First-principles data

In2AlSb3 in P3m1, (11-20) surface, 4.5 Å film / GGA-PBEsol / calculated minimum direct band gap 1.320 eV
SiO2 in R32, (10-10) surface, 9.3 Å film / non-SCC DFTB (tight binding) / E_surf 1.0 J m⁻² [observed: SiO2 (quartz, P3121): surface energy = 1.03 J/m² (single crystal, (10-10) face, fracture surface energy, may include dissipation, double cantilever beam cleavage)]
WMoO4 in Cm / PBE+D3(BJ) / directional harmonic mean hole mass ⟨1/m_h*⟩⁻¹ 0.479 mₑ / Voigt–Reuss–Hill shear modulus 57.95 GPa / modulus of elasticity (Hill average) 147.4 GPa / polycrystalline Poisson's ratio ν (Hill average) 0.272
cubic SrF2 in Fm-3m, (110) surface, 8.2 Å film / HSE06@PBE / calculated bandgap energy 7.6 eV
ZrSnGe2Si2N8 in Pm / HSE06+D3(BJ) / calculated maximum bandgap in the neighbourhood of the Fermi energy 3.115 eV / calculated gap between the highest occupied and lowest unoccupied levels 3.115 eV
Ge3Si5C5Sn3 in Pm, B substituting for C (site 5 of 5), doped with 20% boron / LAK / density of states within about 0.4 eV of the Fermi energy 0.074 states/eV per atom
CoZnAsBr in R3m, (11-20) surface, 3.5 Å film / GGA-PBEsol / density of states within about 0.2 eV of the Fermi energy 0.604 states/eV per atom
MnFe2Co2Ni7 in P2/m / MEAM (force field) / Voigt–Reuss–Hill shear modulus 84.07 GPa / modulus of elasticity (Hill average) 219.5 GPa / highest Γ-point phonon frequency of the simulation cell 301.2 1/cm / alloy formation enthalpy from the P2/m parent compounds Mn3Co2Ni7 and Fe3Co2Ni7 7.831 meV atom⁻¹ / polycrystalline Poisson's ratio ν (Hill average) 0.306 / polycrystalline P-wave velocity 5.926 km/s
InGa2Al2P2As3 in Pm / r²SCAN / directional harmonic mean hole mass ⟨1/m_h*⟩⁻¹ 0.252 mₑ
NbTa3C4 in P4/mmm / GGA-PBE / compression modulus 321 GPa
Li2SiO3 in Cmc21, (110) surface, 13.7 Å film / r²SCAN / electron affinity (EA) 2.0 eV
Pb2SeTe in R-3m / HSEsol / calculated bandgap energy 1.0 eV [observed: PbSe0.5Te0.5 (alloy, Fm-3m): band gap = 0.3 eV (300 K, optical gap)]
chalcopyrite CdSnP2 in I-42d / GGA-PBE / elastic tensor component C44 39.10 GPa / polycrystalline Poisson's ratio ν (Hill average) 0.283 / polycrystalline P-wave velocity 4.540 km/s / S-wave velocity of the polycrystalline material 2.495 km/s / Debye temperature from elastic wave velocities 278.9 K [observed: Debye temperature = 264 K (chalcopyrite)]
YIn2GaN4 in Cm, (010) surface, 7.1 Å film / r²SCAN+D3(BJ) / VBM depth below vacuum 4.6 eV
alpha-SnO in P4/nmm, neutral interstitial Li atom, (001)-oriented, in-plane biaxial strain of -0.75%, supercell size 32 atoms / optB88-vdW / density of states within about 0.4 eV of the Fermi energy 0.066 states/eV per atom
AlGa2InO6 in R3, neutral Ga vacancy (site 1 of 2), periodic cell with 40 atoms / GGA-PBEsol / mean outward relaxation of the nearest neighbours around the defect 0.155 angstrom / maximum displacement of a host atom from its unrelaxed position 0.186 angstrom
Ga3AlIn2N6 in P31m, (10-10) surface, 4.9 Å film / GGA-PBEsol / E_surf 1.7 J m⁻²
Zr2Hf2Ba4S11O in I4/mmm / SevenNet-0 (machine-learned potential) (remark: doubtful: the cell and its end members may not have kept one structure) / alloy formation enthalpy from the P4/mmm parent compounds Ba2HfZrO6 and Ba2HfZrS6 -3.282 meV atom⁻¹
In2SbI in P6_3mc, 2D slab, 2 monolayers / r²SCAN+D3(BJ) / cleaving energy 0.2 J m⁻²
Bi5SbSeTe5 in P3m1, neutral Sb interstitial, 36-atom simulation cell, with respect to the elemental phases / r²SCAN+D3(BJ) (remark: doubtful: it includes the strain energy of another functional's geometry) / defect formation energy 2.4 eV
moncheite (PtTe2), (10-10)-oriented surface, thickness t = 7.0 Å / GGA-PBEsol / WF 4.9 eV [observed: PtTe2 (1T, P-3m1): work function = 4.65 eV (single crystal, (001) face, ultraviolet photoelectron spectroscopy)]
Ge2SSe in Pmc2_1, 2D slab, 4 monolayers / LDA (remark: doubtful) / VBM depth below vacuum 4.7 eV [observed: Ge2SSe (alloy, Pnma): ionisation energy = 5.6 eV (XPS)]
Zn2SrSb2 in P-3m1, neutral Sb vacancy, periodic cell with 30 atoms / GGA-PBEsol / mean outward relaxation of the nearest neighbours around the defect -0.384 angstrom / maximum displacement of a host atom from its unrelaxed position 1.075 angstrom
Bi2ZnTe4 in R-3m / HSE (remark: doubtful: the step to a band edge, which was taken from another method's bands, may not hold here) / calculated minimum direct band gap 0.669 eV